Crystal	Symmetry	System	Functional	Result	experiment
monoclinic Ag₂Cu₃NiSn₂	Pm	-	WC	electronic DOS in a window of about ±0.2 eV centered on the Fermi energy 0.378 states/eV per atom	-
AgCu2Sn	P4/mmm	-	DFT (PBE)	enthalpy of formation 0.08 eV atom⁻¹	-
trigonal Se₃TeZr₂	P-3m1	-	DFT-LDA	electronic DOS in a window of about ±0.4 eV centered on the Fermi energy 0.238 states/eV per atom	-
α-O₃W	P4/nmm	(001) in-plane biaxial strain of +0.8%	WC	average volume per atom 14.1 A^3/atom	unstrained O3W (P4/nmm): volume = 13.83 Å³/atom (diffraction)